Calculated properties

Within HSE06, monoclinic Cu₂ZnSiTeS₃ (Cm) is found to have a formation energy of -0.6 eV per atom. Within DD-r²SCANH with spin-orbit coupling, wurtzite-derived Zn₂PN₃ is found to have a calculated band gap of 4.8 eV. Measurements on it find a band gap of 4.2 eV (powder, N K-edge X-ray emission and absorption spectroscopy). O'3-NaNiO₂ (C2/m) was studied in r²SCAN+U, where its free path beyond which half of the heat is carried at 300 K by the Boltzmann equation in r2SCAN+U equals 18.7 nm and its share of the heat-carrying phonons' scattering that is by four-phonon collisions at 300 K by the Boltzmann equation in r2SCAN+U equals 8.0 %. the (011) orthorhombic GeTe surface (Pnma) was studied in r²SCAN+rVV10, where its surface energy equals 0.3 J/m². tetragonal SrAuSi₃ (I4mm) was studied in r²SCAN, where its net magnetic moment equals 0.0 μB per atom. Within r²SCAN, the (101) tetragonal BeHgSi₂Sb₄ surface (I4̄) (remark: may be polar) is found to have a surface energy of 0.6 J/m². Lu2S3 (R-3c) was studied in r²SCAN, from the elastic constants, where its longitudinal sound speed of a polycrystal equals 4.52 km/s, its shear sound speed of a polycrystal equals 2.35 km/s and its Debye temperature from the elastic constants equals 273 K. In experiments on it, the Debye temperature is 265 K (calorimetric, adiabatic calorimetry). Within DD-r²SCANH, β-NaFeO2-type MgSiN₂ is found to have an excess of the least direct gap over the band gap by DD-r2SCANH of 0.45 eV. Within isotropic Eliashberg theory in r²SCAN, tetragonal CaMg₄Cu₂ (P4₂/mnm) is found to have a superconducting temperature by isotropic Eliashberg theory of 0.0 K. Within r²SCAN, tetragonal W₃B₂ (P4/mbm) is found to have a formation energy of -0.3 eV per atom. Within Boltzmann equation in r²SCAN, with Hg's mass set to 65.4, orthorhombic HgZn₂Te₃ (Imm2) (temperature: 300, mass of: Hg, mass: 65.4) is found to have a mean lattice thermal conductivity at 300 K by the Boltzmann equation in r2SCAN, with one element's mass changed of 4.24 W/(m K), a lattice thermal conductivity in its best direction at 300 K by the Boltzmann equation in r2SCAN, with one element's mass changed of 4.71 W/(m K), a lattice thermal conductivity in its worst direction at 300 K by the Boltzmann equation in r2SCAN, with one element's mass changed of 3.95 W/(m K), a ratio of the best direction's lattice thermal conductivity to the worst's at 300 K by the Boltzmann equation in r2SCAN, with one element's mass changed of 1.19, a mean lattice thermal conductivity with one isotope of each element at 300 K by the Boltzmann equation in r2SCAN, with one element's mass changed of 4.30 W/(m K) and a mean width of the phonons, as a share of their frequency, at 300 K by the Boltzmann equation in r2SCAN, with one element's mass changed of 1.98 %. monoclinic CaPd₃Si₂ (C2/m) was studied in isotropic Eliashberg theory in r²SCAN, where its superconducting temperature by isotropic Eliashberg theory in r2SCAN equals 0.0 K. orthorhombic Ni₃Cu₁₃ (Amm2) was studied in r²SCAN, where its density equals 9.28 g/cm³, its energy above competing phases equals 27 meV/atom, its cohesive energy equals 4.00 eV/atom and its states at Fermi level equals 0.45 per eV per atom. Within PBEsol, on the structure from r²SCAN+U, MgFeO(BO₃) warwickite is found to have an electronic permittivity in PBEsol of 7.63. Sc2CuSi3 (Fmmm) was studied in r²SCAN, where its product of λ and the phonons' mean square energy equals 179 meV² and its logarithmic mean energy of the phonons that couple in r2SCAN, with any correction for spin-orbit coupling equals 22.3 meV. cubic HgIn₂S₄ (Fd3̄m) was studied in r²SCAN+rVV10, where its density equals 5.74 g/cm³, its energy above competing phases equals -32 meV/atom and its cohesive energy equals 3.27 eV/atom. As measured, it has a density of 5.815 g/cm³ (spinel, calculated from lattice parameter, X-ray density). The (011) surface of KPO2F2 (Pnma) was studied in r²SCAN, where its surface energy equals 0.2 J/m². AgMg2AlS4 (Pmn21) was studied in HSE06+D3, where its calculated band gap equals 3.9 eV. Within r²SCAN, the (202̄1) hexagonal TiW₃P₄ surface (P6̄m2) is found to have a surface energy of 2.1 J/m². Within r²SCAN, hexagonal HfTaPt₆ (P6₃/mmc) is found to have a formation energy of -0.9 eV per atom. tetragonal CuZn₂AlTe₄ (I4̄) was studied in r²SCAN+rVV10, where its volume equals 28 Å³ per atom. Within r²SCAN+rVV10, the (111) surface of La2CuSb4 (P-4m2) is found to have a surface energy of 1.0 J/m². Within r²SCAN+rVV10, monoclinic Ca₂P₆O₁₇ (P2₁) is found to have a shear modulus of 31 GPa and a Young's modulus of 76 GPa. rhombohedral SrMg(CO₃)₂ (R3̄) was studied in r²SCAN, where its bulk modulus equals 90 GPa.